Calculated properties

At the HSE06 level, Ag1 Cr4 Se8 Zn1 (space group No. 216) shows a net magnetic moment μ of 0.8 μB per atom. At the v2-sregTM level, Au3CoIn2 (space group P3m1) shows a net magnetic moment μ of 0.3 μB per atom. At the r2SCAN level, Al2 Co1 Ni3 (space group No. 99) shows a net magnetic moment μ of 0.3 μB per atom. According to LDA (VWN), W2CoPt9 (space group P4/mmm) has a net magnetic moment μ of 0.1 μB per atom. At the WC level, TiTaNiAl5 (space group P4/mmm) shows a net magnetic moment μ of 0.1 μB per atom. In experiments on unstrained UCuAs2 (P4/nmm), the saturation moment per atom is 0.3175 μB (single crystal, magnetisation). At the PBEsol level, UCuAs2 (space group P4/nmm) (+1.5% biaxial strain in the (001) plane, other dimensions held) shows a net magnetic moment μ of 0.5 μB per atom. According to AM05, CoNiAl2 (space group Fm-3m) (on the lattice of NiAgAl2) has a net magnetic moment μ of 0.1 μB per atom. At the mBEEF level, Fe1 O6 Pb1 Te1 (space group No. 149) shows a net magnetic moment μ of 0.2 μB per atom.